r²SCAN predicts that Ca3Ag3P in Cmcm, orthorhombic has a formation enthalpy of -0.6 eV/atom.

HSE06 gives PbGa2NpCl8 in P2/m, monoclinic a computed smallest direct band-gap energy E_g,dir of 2.02 eV.

r²SCAN gives Y2IrAl7Ge4 in P-421m an average Bader volume of Y of 16.4 Å3, an average Bader volume of Ir of 40.7 Å3, an average Bader volume of Al of 9.7 Å3 and an average Bader volume of Ge of 31.2 Å3.

r²SCAN gives EuAuP in P63/mmc a small-sphere absorption in water over the 400–700 nm range of 12 μm²/μm³ and a small-sphere absorption in water over the 700–1350 nm range of 5.5 μm²/μm³.

Measurements on HoBi (Fm-3m) find a formation enthalpy of -224 kJ/mol (powder, 298 K, high-temperature direct synthesis calorimetry). r2SCAN+rVV10 predicts that HoBi in Fm-3m has a formation enthalpy of -1.1 eV/atom.

r²SCAN gives Cu3Si in Cmcm, orthorhombic a minimum copper–silicon bond distance d_min of 2.50 Å.

r2SCAN + spin-orbit coupling predicts that Ba2IBrF2 in P4mm, tetragonal has a r2SCAN band gap with spin-orbit coupling of 4.55 eV.

Experimentally, K2Sn(OH)6 (R-3) has a volume of 10.55 Å³/atom (diffraction). r²SCAN predicts that K2Sn(OH)6 in R-3, rhombohedral has a V/N of 10 Å^3/atom.